DFT results

formula  symmetry  case  method  remark  result  measured
Ta2Te3  C2/m  +1% biaxial strain in the (001) plane, other dimensions held  rev-vdW-DF2  -  D(E) averaged from about 0.2 eV below to about 0.2 eV above EF 0.445 states/eV per atom; strain energy Es 1.294 meV atom⁻¹; direction-averaged in-plane stress σip (positive for tension) 0.841 GPa  -
TiCdMg2  No. 123  -  PET-MAD-S 1.6 (machine-learned potential)  -  elastic tensor component C44 48.61 GPa; polycrystalline Poisson's ratio ν (Hill average) 0.295  -
delafossite PdCoO2  No. 166  [1-100], [0001] shear strain component = +4.5%  r2SCAN  -  D(E) averaged from about 0.2 eV below to about 0.2 eV above EF 0.125 states/eV per atom; strain energy Es 3.962 meV atom⁻¹; shear stress τ 2.764 GPa  -
Sn2Zn2TeSSe2  No. 156  -  r2SCAN+rVV10  -  formation enthalpy -0.43 eV/atom  -
Mo7Co6  No. 166  uniaxial strain ∥ [1-100]: +4.5%, transverse dimensions constant  CHGNet 0.3.0 (machine-learned potential)  -  strain energy Es 21.01 meV atom⁻¹; axial stress under uniaxial loading (tensile positive) 11.03 GPa  -
VWTi2C4  No. 166  -  r2SCAN  -  D(E) averaged from about 0.2 eV below to about 0.2 eV above EF 0.374 states/eV per atom  -
C6H6N4O2  No. 2  biaxially strained by +3% in the (001) plane  r2SCAN+D3(BJ)  -  strain energy Es 1.447 meV atom⁻¹; direction-averaged in-plane stress σip (positive for tension) 0.826 GPa  -
Ag2MnSeO6  No. 146  collinear up-up-down state  PBEsol+U  -  net spin moment 0.10 μ_B/atom  -
molybdenum monocarbide (MoC)  No. 194  -  r2SCAN  -  formation enthalpy -0.05 eV/atom  MoC (phase not stated): formation enthalpy -0.148 eV/atom (298.15 K)
LaLi2BiS4  No. 10  -  MACE-MPA-0 (machine-learned potential)  -  bulk modulus B 43 GPa  -
MnNiZn6  No. 139  -  PBEsol+DMFT  -  largest persistent d-electron local moment in the paramagnet 2.220 Bohr magnetons; instantaneous d-shell moment (maximum over sites) 2.716 Bohr magnetons  -
H4MnAs3NS6  No. 146  -  HISS  -  calculated energy gap 3.40 eV  band gap 2.08 eV (optical absorption edge)
LaCoPtSi2  P4/nmm  spins alternating (100) planes  LDA  -  net spin moment 0.08 μ_B/atom  -
C10H9BrClNO2  No. 4  pressure: 8 GPa  PET-OMAD-S+D3(BJ) (machine-learned potential)  -  mean atomic volume 8.1 Å^3/atom  C10H9BrClNO2 (P21) at ambient pressure: volume 10.69 Å³/atom (110 K, diffraction)
CrFe4Ni3  No. 5  -  PET-OMat-S (machine-learned potential)  -  G_VRH 65.19 GPa; aggregate Young's modulus Y (VRH) 166.8 GPa; polycrystalline Poisson's ratio ν (Hill average) 0.280; polycrystalline longitudinal sound velocity 5.063 km s⁻¹; isotropic aggregate VS 2.801 km s⁻¹; Debye temperature derived from elastic moduli 414.3 K  -
vanadium monoselenide (VSe)  No. 194  uniaxial strain ∥ [1-100]: +2.4%, transverse dimensions constant  TM  not the ground state  net spin moment 1.41 μ_B/atom  -
YbH4N2  I41/amd  -  r2SCAN  -  formation enthalpy -0.78 eV/atom  -
AgAuSnO2  No. 15  -  LDA  doubtful: it relaxed to a cell whose proportions differ from the given one's by over 8%  minimum optical phonon frequency ω_min at the Γ point (imaginary modes negative) 23.78 cm-1  -
PdNi2In  No. 123  -  PBEsol+DMFT  -  largest persistent d-electron local moment in the paramagnet 0.312 Bohr magnetons; instantaneous d-shell moment (maximum over sites) 1.008 Bohr magnetons; effective mass enhancement 2.216  -
C6H10S2  No. 14  ε_biax = +1.5% in the (001) plane, all other strains zero  rVV10  -  hole effective mass mh* harmonically averaged over directions 1.491 m₀; strain energy Es 0.325 meV atom⁻¹; direction-averaged in-plane stress σip (positive for tension) 0.310 GPa  -
Ni3Ag2PtCu9  Cm  -  PET-OMat-S (machine-learned potential)  -  formation enthalpy 0.09 eV/atom  -
oxygen (O)  No. 92  pressure: 2 GPa  HSE06+D3(BJ)  -  maximum spin magnetic moment on a single atom 0.836 Bohr magnetons  -
YPd2Al  No. 194  biaxially strained by -1% in the (0001) plane  r2SCAN  -  ε⊥ (normal to the (0001) plane) 1.092 %  -
Ag3CuIn4Te8  P-4  -  r2SCAN  -  lattice parameter along the a axis 6.429 Å; cell parameter along the c axis 12.80 Å; mass density 5.860 g/cc; mean nearest-neighbour distance 2.735 Å  -
C2H2N6O4  No. 14  pressure: 2 GPa  HSE06+D3(BJ)  doubtful  hole effective mass mh* harmonically averaged over directions 5.056 m₀  -
CsK2InBr4  No. 139  pressure: 4 GPa  r2SCAN  -  electron effective mass 0.40 m₀  -
C4H7N3Se2  No. 14  -  LDA  doubtful: the cells may differ in a second way, such as a distortion that only some of them made, so their differences needn't come from the stated change  electron effective mass 0.58 m₀  -
Ag3Sn  Fm-3m  on the lattice of Pd3Sn  PBEsol  -  D(E) averaged from about 0.2 eV below to about 0.2 eV above EF 0.203 states/eV per atom; mean Fermi speed 12.82 10⁵ m/s; elastic tensor component C11 209.1 GPa; elastic tensor component C12 213.1 GPa; elastic tensor component C44 100.1 GPa  -
Al3B5N6Sb2  No. 6  -  rev-vdW-DF2  -  mean atomic volume 13.0 Å^3/atom  -
SrB2PtO6  No. 148  -  PBEsol  -  minimum optical phonon frequency ω_min at the Γ point (imaginary modes negative) 119.8 cm-1; ⟨ε∞⟩ 4.520; directionally averaged long-wavelength refractive index 2.126; birefringence Δn (ne − no) -0.428  -
ScBi3Ru2O9  C2/m  at 5 GPa  PBEsol+DMFT  -  largest persistent d-electron local moment in the paramagnet 0.650 Bohr magnetons; instantaneous d-shell moment (maximum over sites) 1.408 Bohr magnetons; effective mass enhancement 2.143  -
Co3Pd  P-6m2  -  BEEF-vdW  -  D(E) averaged from about 0.2 eV below to about 0.2 eV above EF 1.051 states/eV per atom; mean Fermi speed 2.813 10⁵ m/s; spin polarization near the Fermi level -72.41 %; maximum spin magnetic moment on a single atom 1.815 Bohr magnetons  -